Calculated properties

| Crystal | Space group | System | experimental value | Method | Remark | Result |
|---|---|---|---|---|---|---|
| PdNiIn4 intermetallic | No. 69 | - | - | r²SCAN | - | length of lattice vector a 9.003 Å; cell length b 9.059 Å; c-axis lattice parameter 11.57 Å |
| yttrium palladium arsenide YPdAs | No. 129 | neutral nitrogen interstitial defect, relative to the pure elements, supercell of 24 atoms | - | r²SCAN | - | ΔEf 0.8 eV |
| cerium silver silicide CeAgSi2 | No. 63 | (001) face, d_slab = 4.1 Å | - | BEEF-vdW | doubtful: it includes the strain energy of another functional's geometry | surface energy 1.2 J/m^2 |
| Sn5BiSe6 | C2/m | - | - | GGA-PBEsol | - | formation energy -0.4 eV/atom |
| MnCo3Ga4 | P4/mmm | (110) surface, 7.9 Å film | - | r²SCAN | doubtful | calculated VBM–CBM gap 0.0 eV |
| Mo6Ag intermetallic | No. 69 | (010) face, d_slab = 6.6 Å | - | GGA-PBEsol | - | density of states N(E) averaged over approximately EF ± 0.2 eV 0.974 states/eV per atom |
| CaPdCuGa intermetallic | No. 160 | (11-20) face, d_slab = 8.6 Å | - | HSE | - | work function Φ 3.8 eV |
| scandium aluminum nitride ScAl2N3 | No. 156 | - | - | HSE | - | calculated max. energy gap near EF 4.270 eV; calculated E_gap (HOMO-LUMO) 4.270 eV |
| palladium copper arsenide Pd6CuAs | No. 12 | gold-for-copper substitution, substitution level 1/4 | - | BEEF-vdW | - | density of states N(E) averaged over approximately EF ± 0.4 eV 0.785 states/eV per atom |
| rubidium cobalt selenide Rb2CoSe2 | No. 72 | - | - | HSE | not the ground state | calculated max. energy gap near EF 2.536 eV; calculated E_gap (HOMO-LUMO) 2.536 eV; largest on-site spin moment 2.562 μB |
| cadmium aluminum tin oxide CdAl2SnO6 | No. 146 | neutral cadmium monovacancy, 40 atoms/cell | - | DD-r2SCANH | - | calculated max. energy gap near EF 3.006 eV; calculated E_gap (HOMO-LUMO) 0.783 eV; net spin magnetization integrated over the cell 2 μB; largest on-site spin moment 0.461 μB |
| magnesium copper phosphide MgCuP | No. 189 | (10-10) face, d_slab = 5.4 Å | - | r²SCAN | doubtful | density of states N(E) averaged over approximately EF ± 0.2 eV 0.247 states/eV per atom |
| YbHO2 | No. 11 | - | a = 5.87, b = 3.58, c = 4.27 Å (on the paper's own axes) | r²SCAN | - | length of lattice vector a 4.228 Å; cell length b 3.531 Å; c-axis lattice parameter 5.808 Å; crystal density 8.364 g/cm³; mean nearest-neighbour distance 1.587 Å; angle β between the conventional lattice vectors a and c 109.3 degrees |
| Cr5Ir intermetallic | No. 123 | iron-for-iridium substitution, substitution level 1/4 | - | PBEsol+DMFT | - | largest paramagnetic-state d-shell local moment at long times 2.016 μB; largest instantaneous d-shell moment m_inst 2.429 μB |
| Sc4IrCu2Al | R-3m | - | - | GGA-PBEsol | - | formation energy -0.5 eV/atom |
| CoSe | - | As substituting for Se in a sheet, 1 in 18 | - | SOGGA | - | substitution energy E_sub 0.5 eV |